## rhombohedral GaSbTe (space group R-3m)
HSE results
calculated smallest valence-to-conduction band separation at the same k-point: 0.44 eV

## orthorhombic BiAsSe3 (space group Pnma)
HSE results
calculated smallest valence-to-conduction band separation at the same k-point: 1.07 eV
calculated electronic band gap Eg with SOC included: 0.94 eV

## rhombohedral Bi2Ge3Te6 (space group R-3m)
HSE results
calculated smallest valence-to-conduction band separation at the same k-point: 0.94 eV
measured: band gap 0.24 eV (0 K)

## rhombohedral gallium vanadium oxide Ga3VO7 (space group R3m)
HSE results
calculated smallest valence-to-conduction band separation at the same k-point: 5.02 eV

## Pb4Te3S (space group R-3m)
HSE results
calculated smallest valence-to-conduction band separation at the same k-point: 1.03 eV

## monoclinic Ca3LaHfTaO9 (space group P2_1/c)
HSE results
calculated smallest valence-to-conduction band separation at the same k-point: 5.14 eV

## monoclinic Ca2ZnSb2O8 (space group C2/m)
HSE results
calculated smallest valence-to-conduction band separation at the same k-point: 4.06 eV

## rhombohedral barium bismuth nitride Ba3BiN (space group R-3m)
HSE results
calculated smallest valence-to-conduction band separation at the same k-point: 1.35 eV

## orthorhombic rubidium copper oxide RbCuO2 (space group Pmmm)
r²SCAN+U results
calculated smallest valence-to-conduction band separation at the same k-point: 1.49 eV

## orthorhombic nitrosyl fluoroborate ((NO)(BF4)) (space group P2_12_12_1)
HSE results
calculated smallest valence-to-conduction band separation at the same k-point: 5.10 eV

## orthorhombic ordered KAs0.5P0.5 (space group P2_12_12_1)
HSE results
calculated smallest valence-to-conduction band separation at the same k-point: 1.54 eV
calculated density: 2.56 g/cm³
energy relative to competing phases: 9 meV per atom

## tetragonal RbCu2SiS2F3 (space group P-4)
HSE results
calculated smallest valence-to-conduction band separation at the same k-point: 2.40 eV
calculated electronic band gap Eg with SOC included: 2.02 eV
calculated density: 2.67 g/cm³
energy relative to competing phases: 87 meV per atom

## ilmenite-type CuVO3 (space group R-3)
HSE results
calculated smallest valence-to-conduction band separation at the same k-point: 1.84 eV
calculated density: 5.29 g/cm³
energy relative to competing phases: 123 meV per atom

## BeGe4O9 (space group P63)
HSE results
calculated smallest valence-to-conduction band separation at the same k-point: 3.97 eV
calculated electronic band gap Eg with SOC included: 3.97 eV
calculated density: 6.08 g/cm³
energy relative to competing phases: 147 meV per atom

## ganomalite-type Ca2Pb3Si3O11
HSE results
calculated smallest valence-to-conduction band separation at the same k-point: 4.18 eV
calculated electronic band gap Eg with SOC included: 4.08 eV

## orthorhombic AgGaTeS (space group I2_12_12_1)
HSE results
calculated smallest valence-to-conduction band separation at the same k-point: 1.57 eV

## Mo2Te3Se (space group P63/mmc)
HSE results
calculated smallest valence-to-conduction band separation at the same k-point: 1.27 eV

## monoclinic silver magnesium fluoride AgMgF5 (space group C2/c)
HSE results
calculated smallest valence-to-conduction band separation at the same k-point: 3.26 eV

## Be2Ge3O8 (space group P21/c)
HSE results
calculated smallest valence-to-conduction band separation at the same k-point: 4.81 eV
calculated electronic band gap Eg with SOC included: 4.81 eV

## Pb2GeTa4O13 (space group P1)
r²SCAN results
calculated smallest valence-to-conduction band separation at the same k-point: 2.88 eV

## monoclinic calcium pyrovanadate (Ca2V2O7) (space group C2/m)
r²SCAN+U results
calculated smallest valence-to-conduction band separation at the same k-point: 3.76 eV
measured: Ca2V2O7 (P-1): band gap 2.67 eV (powder, UV-visible absorption edge)

## monoclinic dilithium oxalate (Li2C2O4) (space group P2_1/c)
HSE results
calculated smallest valence-to-conduction band separation at the same k-point: 5.29 eV

## tetragonal lithium beryllium zinc arsenide Li2BeZnAs2 (space group I-42d)
r²SCAN results
calculated smallest valence-to-conduction band separation at the same k-point: 1.41 eV

## indium monoantimonide (InSb)
HSE results
calculated smallest valence-to-conduction band separation at the same k-point: 0.29 eV
calculated density: 5.60 g/cm³
energy relative to competing phases: -224 meV per atom
measured: band gap 0.18 eV (zincblende, 298 K), density 5.78 g/cm³ (cubic)